DFT results

| formula | symmetry | case | theory | result | experiment |
|---|---|---|---|---|---|
| HfN2Zr | P4/nmm | +1.2% shear strain between [100] and [001] | PBEsol | density of states within about 0.2 eV of the Fermi level 0.299 states/eV per atom; energy relative to the unstrained cell 0.695 meV/atom; shear stress 1.557 GPa | - |
| GeWO5 | I4mm | - | PW91 | formation energy -1.66 eV per atom | - |
| BiCa2O6Ta | I4/m | - | r2SCAN | mean electron effective mass 0.67 electron masses | - |
| Na3O4P | I-42m | - | LDA | mean electron effective mass 0.48 electron masses | - |
| Pb3GeSn2 | P3m1 | - | PET-OMat-S (machine-learned potential) | elastic constant C44 9.84 GPa; Poisson's ratio (Hill average) 0.338; longitudinal speed of sound in a polycrystal 2.563 km/s; transverse speed of sound in a polycrystal 1.267 km/s; elastic Debye temperature 126.2 K | - |
| K4Br3Cl | Im-3m | - | PBEsol | formation energy -1.83 eV per atom | - |
| Cr5I4P4 | P3m1 | +3% biaxial strain in the (0001) plane | HSE06 | calculated band gap 0.00 eV | - |
| MgO2Zn | Pmc2_1 | -1.6% uniaxial strain along [100] | PET-MAD-S 1.6 (machine-learned potential) | lowest optical phonon at the zone centre (negative if imaginary) 95.87 cm⁻¹ | - |
| AsFeS | P2_1/c | - | LDA | volume 13.6 Å³ per atom | volume 14.62 Å³/atom (diffraction) |
| MgO3Ti | P4mm | - | PBE0 | calculated band gap 5.43 eV | MgO3Ti (geikielite, R-3): band gap 3.7 eV |
| CaCuS2 | P4/mmm | - | MACE-MPA-0 (machine-learned potential) | volume 20.3 Å³ per atom | - |
| AlCo2Ni | P-6m2 | - | RPBE | density of states within about 0.2 eV of the Fermi level 1.148 states/eV per atom; mean Fermi velocity 1.914 10⁵ m/s; spin polarisation near the Fermi level -64.65 %; largest spin moment on one atom 1.496 μB | - |